Relaxed structures from a DFT study of interstitial Ta in BN (F-43m)

They can include metastable forms and reference structures, such as a clean host or a free molecule. Learned potentials proposed many of the starting structures, and made any amorphous part.

A periodic cell (B64N64Ta, net moment 1 μB), relaxed in HSE06 with forces of up to 0.33 eV/Å left:
129
Lattice="-7.2194 0 7.2194 0 7.2194 7.2194 -7.2194 7.2194 0" pbc="T T T"
B -2.078 2.068 0.781
B -5.448 7.235 1.788
B -3.665 1.805 1.904
B -1.803 3.668 1.91
B -9.043 7.189 1.881
B -7.195 9.04 1.881
N -4.529 4.526 2.703
N -6.339 6.336 2.702
N -2.737 2.737 2.828
N -8.133 8.129 2.755
B -3.644 0.014 3.631
B -0.017 3.641 3.632
B -5.436 5.432 3.602
B -1.825 5.436 3.616
B -7.235 7.232 3.629
B -3.639 3.636 3.655
B -9.047 9.044 3.666
N -4.55 2.73 4.531
N -6.335 4.534 4.5
N -2.733 4.548 4.532
N -8.142 6.328 4.519
N -4.537 6.331 4.5
N -9.954 8.133 4.535
N -6.332 8.139 4.519
N -8.136 9.951 4.536
B -3.64 1.825 5.425
B -5.445 3.634 5.42
B -1.828 3.636 5.426
B -7.239 5.427 5.407
B -3.637 5.441 5.42
B -9.049 7.236 5.422
B -5.431 7.235 5.407
B -7.239 9.046 5.422
N -6.357 2.72 6.312
N -8.173 4.493 6.308
N -4.54 4.536 6.318
N -9.954 6.34 6.317
N -6.335 6.331 6.31
N -2.723 6.352 6.312
N -11.765 8.143 6.317
N -8.143 8.14 6.315
N -4.496 8.17 6.308
N -9.953 9.949 6.319
N -6.343 9.951 6.317
N -8.146 11.762 6.317
B -5.45 1.823 7.218
B -3.636 3.633 7.217
B -5.439 5.434 7.222
B -1.826 5.446 7.218
B -9.017 5.481 7.236
B -10.86 7.239 7.215
B -7.239 7.235 7.215
B -9.047 9.044 7.213
B -5.485 9.014 7.237
B -7.242 10.857 7.215
B -7.249 3.609 7.251
B -3.612 7.244 7.251
N -6.342 4.533 8.118
N -11.761 6.34 8.11
N -4.537 6.338 8.118
N -8.113 6.356 8.109
N -13.576 8.148 8.118
N -9.951 8.14 8.109
N -6.36 8.11 8.109
N -11.763 9.948 8.112
N -8.143 9.948 8.109
N -9.951 11.759 8.112
N -6.343 11.757 8.11
N -8.151 13.571 8.119
N -8.029 2.775 8.332
N -9.791 4.697 8.265
N -2.778 8.018 8.331
N -4.702 9.789 8.264
B -5.441 3.628 9.022
B -7.237 5.437 9.036
B -3.632 5.438 9.022
B -10.84 5.462 9.038
B -9.044 7.236 9.004
B -5.439 7.234 9.036
B -10.86 9.039 9.004
B -7.239 9.041 9.004
B -5.466 10.838 9.038
B -9.042 10.857 9.004
B -7.238 12.663 9.007
N -9.952 6.338 9.915
N -6.337 6.335 9.92
N -11.768 8.133 9.896
N -8.134 8.131 9.888
N -9.95 9.947 9.895
N -6.341 9.948 9.915
N -11.763 11.76 9.904
N -8.137 11.764 9.896
N -8.114 4.562 9.992
N -4.564 8.111 9.992
N -13.537 9.947 9.953
N -9.95 13.532 9.954
B -9.029 9.026 10.748
B -5.443 5.44 10.824
B -10.864 7.197 10.766
B -7.237 7.234 10.808
B -12.673 9.043 10.806
B -5.438 9.04 10.835
B -10.866 10.863 10.779
B -7.2 10.86 10.766
B -9.047 12.67 10.806
N -9.964 8.05 11.595
N -8.053 9.961 11.595
N -8.144 6.326 11.704
N -6.329 8.141 11.704
N -11.8 9.953 11.653
N -13.576 11.761 11.718
N -9.956 11.797 11.653
N -11.764 13.573 11.718
B -10.9 8.971 12.373
B -8.974 10.898 12.374
B -9.059 7.191 12.547
B -7.194 9.055 12.546
B -7.25 5.445 12.63
B -5.449 7.247 12.63
B -12.691 10.883 12.614
B -10.886 12.689 12.614
N -9.821 9.819 12.83
N -8.109 8.106 13.381
N -11.89 11.887 13.432
N -13.601 13.597 13.533
B -9.08 9.077 13.735
Ta -10.588 10.583 14.347
B -7.268 7.264 14.429
B -12.69 12.687 14.412

A periodic cell (B64N64Ta, charge -2, net moment 1 μB), relaxed in HSE06 with forces of up to 0.52 eV/Å left:
129
Lattice="-7.2194 0 7.2194 0 7.2194 7.2194 -7.2194 7.2194 0" pbc="T T T"
B -3.549 1.85 1.834
B -5.385 3.637 1.813
B -7.195 5.445 1.814
B -8.989 7.273 1.829
N -2.683 2.752 2.735
N -4.492 4.532 2.71
N -6.295 6.343 2.71
N -8.069 8.149 2.739
B -5.385 1.829 3.621
B -7.181 3.641 3.624
B -3.58 3.626 3.611
B -9.017 5.444 3.604
B -5.384 5.459 3.613
B -10.803 7.243 3.62
B -7.198 7.24 3.63
B -8.996 9.049 3.617
N -4.408 6.351 4.393
N -4.492 2.728 4.515
N -2.668 4.491 4.473
N -6.295 4.553 4.535
N -8.174 6.332 4.456
N -9.916 8.151 4.514
N -6.304 8.155 4.489
N -8.095 9.945 4.513
B -5.173 7.433 5.286
B -7.194 1.831 5.428
B -3.587 1.831 5.418
B -9.017 3.62 5.428
B -5.384 3.628 5.443
B -10.805 5.433 5.418
B -7.359 5.401 5.386
B -3.546 5.396 5.378
B -12.612 7.243 5.421
B -9.021 7.248 5.406
B -7.205 9.04 5.421
B -8.992 10.838 5.41
N -2.511 6.168 6.146
N -4.573 8.549 6.086
N -6.295 2.728 6.325
N -4.41 4.411 6.333
N -8.176 4.473 6.314
N -9.914 6.339 6.321
N -6.882 6.306 6.294
N -11.71 8.145 6.322
N -8.167 8.196 6.323
N -9.887 9.937 6.322
N -6.341 9.996 6.315
N -8.074 11.73 6.321
B -5.565 6.481 6.46
Ta -3.839 7.156 7.147
B -10.802 3.635 7.227
B -7.198 3.646 7.225
B -12.612 5.437 7.227
B -9.022 5.421 7.233
B -14.417 7.246 7.23
B -10.807 7.244 7.228
B -7.355 7.24 7.227
B -12.613 9.05 7.231
B -9.014 9.06 7.222
B -5.416 9.138 7.167
B -10.772 10.806 7.226
B -7.203 10.857 7.221
B -8.962 12.632 7.206
B -8.988 1.846 7.257
B -5.174 5.304 7.414
N -8.07 2.756 8.131
N -9.917 4.532 8.134
N -6.306 4.506 8.137
N -11.71 6.34 8.127
N -13.511 8.146 8.128
N -9.91 8.148 8.129
N -6.278 8.114 8.099
N -11.702 9.936 8.135
N -8.088 9.944 8.129
N -4.488 9.969 8.128
N -9.88 11.739 8.14
N -6.294 11.759 8.128
N -8.091 13.566 8.125
N -8.169 6.34 8.18
N -2.544 8.287 8.268
N -4.579 6.098 8.536
B -8.996 3.632 9.034
B -10.807 5.435 9.035
B -7.206 5.436 9.025
B -12.612 7.247 9.034
B -9.014 7.237 9.046
B -10.804 9.048 9.031
B -7.176 9.038 9.024
B -14.413 9.054 9.038
B -12.616 10.836 9.045
B -8.982 10.844 9.032
B -5.418 7.185 9.123
B -10.761 12.598 9.173
N -8.095 4.529 9.929
N -9.888 6.34 9.918
N -8.087 8.146 9.926
N -11.701 8.153 9.918
N -13.513 9.948 9.931
N -9.888 9.946 9.927
N -6.285 9.949 9.932
N -8.09 11.752 9.931
N -6.342 6.331 9.98
N -4.487 8.146 9.951
N -11.696 11.692 9.992
N -9.885 13.56 9.961
B -8.992 5.425 10.821
B -10.771 7.243 10.79
B -7.202 7.236 10.842
B -8.98 9.048 10.827
B -12.615 9.061 10.821
B -14.417 10.846 10.832
B -10.805 10.848 10.833
B -12.615 12.639 10.85
N -8.074 6.338 11.712
N -6.293 8.146 11.741
N -9.876 8.159 11.719
N -8.089 9.95 11.734
N -11.696 10.007 11.677
N -9.908 11.75 11.732
N -13.518 11.754 11.738
N -11.711 13.556 11.74
B -8.963 7.223 12.615
B -10.76 9.186 12.583
B -12.615 10.864 12.625
B -14.412 12.653 12.637
N -8.091 8.143 13.546
N -9.884 9.979 13.542
N -11.712 11.756 13.538
N -13.511 13.559 13.541

A periodic cell (B64N64Ta, charge +1, net moment 2 μB), relaxed in HSE06 with forces of up to 0.23 eV/Å left:
129
Lattice="-7.2194 0 7.2194 0 7.2194 7.2194 -7.2194 7.2194 0" pbc="T T T"
B -2.008 2.004 0.756
B -5.447 7.233 1.789
B -3.698 1.764 1.946
B -1.769 3.695 1.946
B -9.039 7.186 1.889
B -7.19 9.036 1.889
N -4.531 4.528 2.706
N -6.339 6.336 2.7
N -2.739 2.735 2.79
N -8.131 8.127 2.755
B -3.639 0.008 3.636
B -5.445 1.823 3.623
B -3.643 3.64 3.648
B -0.012 3.636 3.635
B -5.439 5.436 3.606
B -1.827 5.442 3.623
B -7.231 7.229 3.631
B -9.04 9.037 3.659
N -4.547 2.73 4.527
N -6.337 4.535 4.501
N -2.733 4.544 4.527
N -8.141 6.328 4.517
N -4.538 6.333 4.501
N -9.952 8.134 4.531
N -6.331 8.137 4.517
N -8.138 9.949 4.531
B -3.638 1.825 5.426
B -5.443 3.637 5.418
B -1.829 3.634 5.425
B -7.236 5.431 5.405
B -3.64 5.44 5.418
B -0.032 5.442 5.411
B -9.044 7.236 5.42
B -5.434 7.233 5.405
B -7.24 9.041 5.42
N -6.357 2.721 6.311
N -8.173 4.495 6.308
N -4.54 4.536 6.316
N -9.952 6.335 6.316
N -6.335 6.332 6.31
N -2.724 6.354 6.311
N -11.764 8.142 6.316
N -8.142 8.139 6.314
N -4.498 8.17 6.308
N -9.952 9.949 6.317
N -6.338 9.948 6.316
N -8.145 11.76 6.316
B -5.447 1.824 7.217
B -7.244 3.617 7.242
B -3.636 3.632 7.215
B -5.438 5.435 7.218
B -1.827 5.443 7.217
B -9.009 5.482 7.233
B -10.857 7.24 7.214
B -7.239 7.236 7.213
B -3.62 7.24 7.242
B -9.047 9.044 7.212
B -5.485 9.006 7.233
B -7.243 10.853 7.214
N -6.343 4.534 8.117
N -11.756 6.333 8.108
N -4.537 6.34 8.117
N -8.113 6.356 8.11
N -13.577 8.15 8.118
N -9.951 8.139 8.107
N -6.358 8.111 8.11
N -11.763 9.948 8.11
N -8.143 9.948 8.107
N -9.951 11.759 8.11
N -6.337 11.752 8.108
N -8.153 13.573 8.118
N -8.041 2.775 8.334
N -9.784 4.688 8.282
N -2.778 8.037 8.334
N -4.69 9.78 8.283
B -5.439 3.628 9.019
B -7.231 5.442 9.032
B -3.631 5.436 9.019
B -9.045 7.24 9.005
B -5.445 7.227 9.032
B -10.86 9.039 9.001
B -7.243 9.041 9.005
B -9.043 10.857 9.001
B -7.237 12.663 9.008
B -10.843 5.47 9.052
B -5.473 10.84 9.052
N -9.951 6.343 9.921
N -6.338 6.335 9.919
N -11.768 8.132 9.893
N -8.136 8.133 9.891
N -9.952 9.948 9.892
N -6.346 9.948 9.921
N -11.764 11.76 9.901
N -8.135 11.765 9.894
N -8.108 4.564 9.997
N -4.568 8.104 9.997
N -13.538 9.946 9.951
N -9.95 13.534 9.951
B -9.034 9.03 10.748
B -5.442 5.439 10.82
B -10.866 7.204 10.77
B -7.24 7.237 10.808
B -12.673 9.039 10.802
B -10.866 10.863 10.772
B -7.207 10.863 10.77
B -9.042 12.67 10.802
N -9.967 8.063 11.603
N -11.804 9.95 11.647
N -8.066 9.963 11.603
N -9.953 11.801 11.647
N -8.145 6.329 11.706
N -6.332 8.142 11.707
N -13.577 11.76 11.716
N -11.764 13.573 11.716
B -10.911 8.975 12.378
B -8.978 10.909 12.379
B -9.065 7.191 12.545
B -7.194 9.061 12.545
B -5.445 7.248 12.631
B -12.696 10.87 12.595
B -10.874 12.693 12.595
N -9.857 9.854 12.861
N -8.117 8.114 13.378
N -11.871 11.868 13.405
N -13.593 13.59 13.532
B -9.091 9.089 13.707
B -7.264 7.26 14.434
Ta -10.625 10.623 14.386
B -12.686 12.682 14.414

A periodic cell (B64N64Ta, charge +3), relaxed in DD-RSH-CAM with forces of up to 0.47 eV/Å left:
129
Lattice="-7.2194 0 7.2194 0 7.2194 7.2194 -7.2194 7.2194 0" pbc="T T T"
B -2.333 2.319 1.286
B -5.439 7.234 1.8
B -7.185 8.997 1.83
N -2.684 2.698 2.717
N -4.531 4.532 2.682
N -6.34 6.327 2.695
N -8.128 8.116 2.708
B -0.004 3.616 3.613
B -3.663 3.659 3.618
B -5.445 5.44 3.603
B -7.229 7.218 3.609
B -9.012 9.003 3.646
B -5.438 9.026 3.592
N -4.532 2.726 4.488
N -6.338 4.529 4.495
N -2.731 4.529 4.49
N -8.146 6.323 4.502
N -4.537 6.33 4.494
N -9.947 8.127 4.501
N -6.34 8.129 4.497
N -8.142 9.935 4.5
B -3.629 1.822 5.406
B -5.434 3.634 5.4
B -1.831 3.621 5.405
B -7.229 5.441 5.386
B -3.642 5.428 5.399
B -0.032 5.43 5.397
B -9.041 7.234 5.398
B -5.446 7.223 5.387
B -7.253 9.029 5.397
B -5.514 10.846 5.356
N -6.341 2.721 6.3
N -8.156 4.513 6.311
N -4.535 4.527 6.298
N -9.958 6.326 6.312
N -6.338 6.33 6.295
N -2.731 6.335 6.296
N -11.755 8.14 6.299
N -8.15 8.133 6.296
N -4.532 8.14 6.291
N -9.952 9.942 6.297
N -6.369 9.937 6.286
N -8.153 11.749 6.294
Ta -10.607 3.7 7.135
B -5.428 1.819 7.21
B -7.214 3.642 7.184
B -3.632 3.623 7.203
B -5.434 5.427 7.193
B -1.831 5.421 7.206
B -8.957 5.553 7.222
B -3.663 7.209 7.167
B -0.005 7.215 7.209
B -10.858 7.251 7.212
B -7.229 7.253 7.195
B -9.052 9.042 7.201
B -5.513 9.016 7.181
B -7.266 10.845 7.2
B -5.515 12.691 7.199
N -8.112 2.683 8.146
N -6.341 4.525 8.103
N -11.756 6.335 8.106
N -4.532 6.336 8.098
N -8.09 6.387 8.109
N -13.551 8.127 8.11
N -9.95 8.14 8.104
N -6.355 8.127 8.094
N -2.684 8.107 8.126
N -11.754 9.941 8.103
N -8.151 9.943 8.101
N -9.952 11.746 8.102
N -6.368 11.757 8.105
N -8.142 13.544 8.108
N -4.713 9.864 8.174
N -9.732 4.792 8.33
B -5.428 3.617 9.007
B -3.629 5.42 9.004
B -7.201 5.46 9.012
B -5.457 7.218 8.996
B -9.038 7.268 9.015
B -10.855 9.04 9.006
B -7.252 9.046 9
B -3.879 9.007 9.037
B -9.052 10.844 9.004
B -5.512 10.864 9.028
B -7.253 12.648 9.017
B -9.012 14.399 9.042
B -8.962 3.836 9.133
B -10.859 5.532 9.089
N -6.327 6.338 9.906
N -9.945 6.377 9.947
N -11.757 8.135 9.909
N -8.135 8.143 9.902
N -4.562 8.107 9.937
N -13.55 9.934 9.917
N -9.95 9.939 9.904
N -6.354 9.951 9.916
N -11.755 11.745 9.904
N -8.15 11.748 9.911
N -9.947 13.542 9.916
N -8.073 4.568 9.976
B -5.439 5.425 10.802
B -9.044 5.462 10.847
B -10.856 7.237 10.809
B -7.237 7.24 10.806
B -3.623 7.226 10.82
B -9.038 9.031 10.779
B -5.457 9.05 10.827
B -10.859 10.833 10.795
B -7.229 10.85 10.793
B -9.041 12.647 10.812
N -8.138 6.333 11.712
N -9.945 8.098 11.667
N -6.328 8.139 11.706
N -11.757 9.937 11.708
N -8.092 9.935 11.658
N -13.582 11.744 11.689
N -9.957 11.732 11.717
N -11.757 13.567 11.696
B -10.859 8.958 12.514
B -8.959 10.823 12.492
B -9.044 7.199 12.584
B -5.44 7.245 12.621
B -7.201 9.034 12.586
B -10.891 12.691 12.574
N -9.741 9.717 13.254
N -11.973 11.855 13.408
N -8.076 8.07 13.477
N -13.583 13.576 13.52
B -8.968 8.913 14.206

A periodic cell (B64N64Ta, charge +2, net moment 1 μB), relaxed in DD-RSH-CAM with forces of up to 0.29 eV/Å left:
129
Lattice="-7.2194 0 7.2194 0 7.2194 7.2194 -7.2194 7.2194 0" pbc="T T T"
B -2.326 2.315 1.286
B -5.433 7.231 1.797
B -7.184 9.001 1.828
N -2.675 2.696 2.728
N -4.527 4.525 2.679
N -6.335 6.324 2.694
N -8.124 8.114 2.71
B -3.655 3.651 3.608
B -5.439 5.434 3.6
B -7.226 7.217 3.61
B -9.011 9.006 3.647
N -4.531 2.724 4.487
N -6.335 4.527 4.495
N -2.728 4.528 4.489
N -8.142 6.322 4.503
N -4.532 6.33 4.494
N -9.945 8.127 4.502
N -6.335 8.13 4.5
N -8.138 9.936 4.501
B -3.628 1.82 5.404
B -5.433 3.632 5.399
B -1.829 3.621 5.402
B -7.231 5.434 5.393
B -3.638 5.428 5.398
B -9.042 7.23 5.402
B -5.439 7.225 5.392
B -7.249 9.031 5.399
B -5.511 10.861 5.353
N -6.339 2.72 6.3
N -8.149 4.513 6.31
N -4.533 4.527 6.298
N -9.955 6.331 6.31
N -6.335 6.329 6.297
N -2.728 6.336 6.296
N -11.754 8.14 6.298
N -8.148 8.133 6.296
N -4.528 8.143 6.297
N -9.951 9.942 6.296
N -6.368 9.939 6.287
N -8.153 11.75 6.294
B -5.428 1.819 7.208
B -7.223 3.639 7.188
B -3.631 3.623 7.203
Ta -10.695 3.661 7.165
B -5.433 5.428 7.195
B -1.829 5.424 7.205
B -8.969 5.539 7.231
B -10.855 7.244 7.208
B -7.232 7.247 7.198
B -3.655 7.218 7.176
B -9.05 9.04 7.201
B -5.522 9.007 7.193
B -7.264 10.845 7.2
B -5.512 12.694 7.184
N -6.338 4.525 8.104
N -11.754 6.334 8.102
N -4.531 6.337 8.1
N -8.088 6.387 8.107
N -13.547 8.126 8.109
N -9.949 8.14 8.104
N -6.367 8.116 8.097
N -2.675 8.094 8.128
N -11.752 9.941 8.103
N -8.152 9.942 8.101
N -9.95 11.747 8.102
N -6.368 11.757 8.104
N -8.138 13.543 8.107
N -8.101 2.68 8.156
N -4.772 9.834 8.207
N -9.722 4.798 8.314
B -5.428 3.619 9.008
B -3.628 5.423 9.006
B -7.202 5.46 9.012
B -5.456 7.22 8.999
B -9.036 7.263 9.012
B -10.852 9.039 9.007
B -7.256 9.041 9.004
B -3.874 9.024 9.024
B -9.05 10.845 9.006
B -5.522 10.851 9.038
B -7.249 12.647 9.015
B -9.011 14.398 9.039
B -8.976 3.848 9.113
B -10.841 5.518 9.07
N -6.327 6.339 9.907
N -9.944 6.375 9.944
N -11.754 8.135 9.908
N -8.138 8.141 9.903
N -4.558 8.111 9.933
N -13.545 9.935 9.919
N -9.949 9.94 9.904
N -6.367 9.948 9.927
N -11.754 11.747 9.904
N -8.148 11.748 9.91
N -9.945 13.542 9.916
N -8.075 4.566 9.971
B -7.225 3.62 10.827
B -5.438 5.429 10.802
B -9.041 5.46 10.841
B -10.85 7.236 10.808
B -7.236 7.24 10.806
B -3.624 7.229 10.817
B -12.652 9.03 10.815
B -9.036 9.033 10.783
B -5.456 9.048 10.826
B -10.855 10.838 10.802
B -7.232 10.847 10.798
B -9.042 12.644 10.816
N -8.139 6.335 11.71
N -9.944 8.099 11.667
N -6.329 8.138 11.706
N -11.755 9.941 11.709
N -8.089 9.938 11.657
N -13.588 11.747 11.682
N -9.954 11.735 11.712
N -11.754 13.572 11.692
B -10.842 8.976 12.525
B -8.971 10.812 12.505
B -7.252 5.434 12.614
B -9.041 7.205 12.585
B -5.439 7.245 12.617
B -7.204 9.036 12.586
B -10.89 12.686 12.58
N -9.733 9.732 13.243
N -11.99 11.891 13.376
N -8.078 8.077 13.48
N -13.591 13.584 13.518
B -8.989 8.931 14.189
B -7.227 7.221 14.425

A periodic cell (B64N64Ta, charge +1), relaxed in DD-RSH-CAM with forces of up to 0.14 eV/Å left:
129
Lattice="-7.2194 0 7.2194 0 7.2194 7.2194 -7.2194 7.2194 0" pbc="T T T"
B -2.114 1.971 0.736
B -5.458 7.238 1.788
B -7.231 9.035 1.872
B -1.765 3.689 1.987
N -4.527 4.535 2.705
N -6.344 6.336 2.697
N -8.148 8.124 2.746
N -2.743 2.739 2.807
B -3.64 0.003 3.637
B -5.438 1.821 3.617
B -0.015 3.636 3.64
B -5.439 5.439 3.604
B -1.827 5.448 3.631
B -7.239 7.23 3.624
B -5.465 9.039 3.577
B -3.646 3.64 3.654
B -9.051 9.037 3.662
N -4.552 2.73 4.53
N -6.336 4.538 4.498
N -2.736 4.545 4.529
N -8.145 6.329 4.513
N -4.54 6.335 4.5
N -9.956 8.13 4.533
N -6.338 8.136 4.511
N -8.142 9.946 4.531
B -3.642 1.824 5.427
B -5.448 3.637 5.418
B -1.831 3.632 5.426
B -7.235 5.44 5.398
B -3.644 5.438 5.417
B -0.029 5.433 5.412
B -9.046 7.239 5.418
B -5.433 7.236 5.404
B -7.242 9.04 5.42
B -5.479 10.849 5.384
N -6.369 2.72 6.313
N -8.176 4.504 6.312
N -4.546 4.533 6.316
N -9.951 6.337 6.321
N -6.335 6.335 6.308
N -2.728 6.343 6.307
N -11.768 8.141 6.318
N -8.142 8.14 6.313
N -4.498 8.165 6.302
N -9.956 9.947 6.317
N -6.342 9.941 6.313
N -8.146 11.754 6.314
B -5.456 1.823 7.217
Ta -10.423 3.512 7.201
B -7.258 3.62 7.239
B -3.641 3.63 7.215
B -5.446 5.43 7.217
B -1.83 5.435 7.214
B -8.979 5.538 7.242
B -10.861 7.243 7.218
B -3.633 7.22 7.238
B -0.045 7.248 7.209
B -7.22 7.257 7.214
B -9.048 9.045 7.213
B -5.453 9.03 7.227
B -7.242 10.848 7.213
B -5.466 12.656 7.201
N -6.356 4.529 8.118
N -11.761 6.335 8.11
N -4.547 6.326 8.116
N -8.09 6.387 8.115
N -9.952 8.142 8.11
N -6.335 8.129 8.109
N -13.596 8.153 8.112
N -11.77 9.946 8.109
N -8.142 9.946 8.108
N -6.34 11.749 8.109
N -9.955 11.753 8.109
N -8.155 13.563 8.114
N -4.639 9.829 8.235
N -8.122 2.79 8.32
N -9.736 4.78 8.327
N -2.799 7.99 8.319
B -5.45 3.624 9.017
B -3.638 5.426 9.019
B -7.226 5.45 9.038
B -5.439 7.232 9.033
B -9.039 7.256 9.014
B -10.865 9.04 9.002
B -7.229 9.047 9.002
B -5.452 10.84 9.029
B -9.044 10.853 9.001
B -7.239 12.657 9.005
B -10.85 5.499 9.075
B -3.706 9.007 9.129
B -9.052 14.39 9.098
N -6.333 6.336 9.923
N -9.953 6.364 9.937
N -11.776 8.134 9.893
N -8.129 8.139 9.893
N -13.562 9.943 9.936
N -9.953 9.945 9.893
N -6.327 9.95 9.909
N -11.77 11.751 9.902
N -8.135 11.762 9.892
N -8.108 4.573 10.007
N -4.56 8.108 9.991
N -9.954 13.524 9.952
B -9.03 9.031 10.749
B -5.442 5.431 10.825
B -10.869 7.216 10.78
B -7.235 7.236 10.81
B -10.871 10.854 10.773
B -7.195 10.862 10.76
B -9.047 12.666 10.8
N -9.967 8.068 11.611
N -11.807 9.941 11.648
N -8.052 9.964 11.594
N -9.953 11.793 11.645
N -8.143 6.324 11.707
N -6.325 8.138 11.705
N -13.572 11.752 11.721
N -11.762 13.555 11.731
B -10.91 8.981 12.396
B -8.977 10.895 12.355
B -9.065 7.18 12.541
B -7.19 9.054 12.539
B -5.443 7.239 12.635
B -10.875 12.664 12.606
N -9.837 9.854 12.86
N -8.112 8.094 13.368
N -11.866 11.791 13.444
N -13.584 13.574 13.532
B -9.085 9.055 13.693

A periodic cell (B64N64Ta, net moment 1 μB), relaxed in DD-RSH-CAM with forces of up to 0.37 eV/Å left:
129
Lattice="-7.2194 0 7.2194 0 7.2194 7.2194 -7.2194 7.2194 0" pbc="T T T"
B -2.076 2.066 0.78
B -5.448 7.236 1.788
B -3.667 1.803 1.905
B -1.802 3.67 1.911
B -9.046 7.19 1.881
B -7.196 9.042 1.881
N -4.529 4.526 2.703
N -6.34 6.336 2.701
N -2.736 2.736 2.827
N -8.134 8.13 2.755
B -3.645 0.015 3.631
B -0.018 3.642 3.632
B -5.436 5.432 3.602
B -1.824 5.436 3.616
B -7.236 7.233 3.628
B -3.637 3.634 3.654
B -9.048 9.045 3.667
N -4.55 2.73 4.531
N -6.335 4.534 4.499
N -2.733 4.547 4.531
N -8.143 6.329 4.518
N -4.537 6.331 4.5
N -9.954 8.133 4.535
N -6.332 8.139 4.518
N -8.136 9.951 4.536
B -3.64 1.825 5.426
B -5.444 3.634 5.419
B -1.828 3.636 5.426
B -7.238 5.428 5.406
B -3.637 5.441 5.419
B -9.049 7.237 5.422
B -5.431 7.235 5.406
B -7.239 9.046 5.423
N -6.356 2.72 6.311
N -8.173 4.492 6.308
N -4.54 4.536 6.318
N -9.954 6.34 6.317
N -6.335 6.331 6.31
N -2.723 6.352 6.311
N -11.765 8.143 6.317
N -8.143 8.14 6.315
N -4.495 8.17 6.308
N -9.953 9.949 6.319
N -6.343 9.951 6.317
N -8.146 11.762 6.317
B -5.45 1.823 7.218
B -3.636 3.633 7.217
B -5.439 5.434 7.223
B -1.826 5.446 7.218
B -9.018 5.481 7.239
B -10.86 7.239 7.216
B -7.239 7.235 7.216
B -9.047 9.044 7.213
B -5.486 9.014 7.239
B -7.242 10.857 7.216
B -7.248 3.609 7.252
B -3.612 7.243 7.252
N -6.342 4.533 8.119
N -11.761 6.34 8.11
N -4.537 6.337 8.119
N -8.113 6.356 8.109
N -13.576 8.149 8.118
N -9.952 8.14 8.108
N -6.36 8.11 8.109
N -11.763 9.948 8.111
N -8.143 9.948 8.108
N -9.951 11.759 8.111
N -6.343 11.758 8.11
N -8.152 13.572 8.119
N -8.031 2.775 8.333
N -9.79 4.697 8.266
N -2.778 8.02 8.332
N -4.702 9.787 8.266
B -5.441 3.628 9.023
B -7.237 5.437 9.037
B -3.632 5.437 9.023
B -10.838 5.462 9.038
B -9.044 7.236 9.004
B -5.439 7.234 9.037
B -10.861 9.039 9.004
B -7.239 9.041 9.004
B -5.466 10.835 9.038
B -9.042 10.857 9.004
B -7.239 12.663 9.007
N -9.952 6.338 9.915
N -6.337 6.335 9.92
N -11.768 8.134 9.896
N -8.135 8.132 9.888
N -9.95 9.947 9.894
N -6.341 9.949 9.916
N -11.763 11.759 9.905
N -8.137 11.764 9.896
N -8.114 4.562 9.993
N -4.564 8.111 9.992
N -13.537 9.946 9.954
N -9.949 13.532 9.954
B -9.029 9.026 10.747
B -5.444 5.441 10.825
B -10.862 7.197 10.766
B -7.237 7.234 10.808
B -12.673 9.045 10.806
B -5.438 9.04 10.835
B -10.865 10.862 10.779
B -7.2 10.859 10.765
B -9.048 12.669 10.807
N -9.965 8.05 11.594
N -8.053 9.962 11.594
N -8.145 6.326 11.704
N -6.329 8.142 11.703
N -11.798 9.952 11.654
N -13.577 11.76 11.718
N -9.955 11.795 11.654
N -11.764 13.574 11.718
B -10.897 8.972 12.372
B -8.975 10.894 12.373
B -9.059 7.189 12.544
B -7.192 9.055 12.544
B -7.25 5.446 12.63
B -5.449 7.247 12.63
B -12.693 10.886 12.614
B -10.889 12.69 12.614
N -9.818 9.815 12.831
N -8.108 8.106 13.377
N -11.892 11.89 13.43
N -13.601 13.598 13.533
B -9.077 9.073 13.73
Ta -10.588 10.583 14.345
B -7.267 7.264 14.428
B -12.69 12.687 14.411
